Calculated properties

HfTiTa2Ge2 [P4mm, tetragonal] was studied in r2SCAN+SOC, where its volume per atom equals 18 Å³ per atom.

PtPdSi [F-43m, cubic] was studied in GGA-PBEsol, where its volume per atom equals 15 Å³ per atom.

In the lab, WRh3 (P63/mmc) shows a volume of 14.00 Å³/atom (diffraction). Within GGA-PBEsol, WRh3 [P63/mmc] is found to have a volume per atom of 14 Å³ per atom.

Ca4N2ClI [P-6m2] (-2% uniaxial strain along [11-20]) was studied in PET-OMat-S (machine-learned potential), where its volume per atom equals 21 Å³ per atom.

Within vdW-DF3-opt2, ZrTi2Nb6 [Fmmm, orthorhombic] is found to have a volume per atom of 18 Å³ per atom.

Within optPBE-vdW, Pd3Pt5B4 [Cm, monoclinic] is found to have a volume per atom of 13 Å³ per atom.

Ga3AlP2Sb2 [P3m1, trigonal] was studied in optPBE-vdW, where its volume per atom equals 26 Å³ per atom.

Within GGA-PBEsol, Bi2SbS [R-3m, rhombohedral] is found to have a volume per atom of 28 Å³ per atom.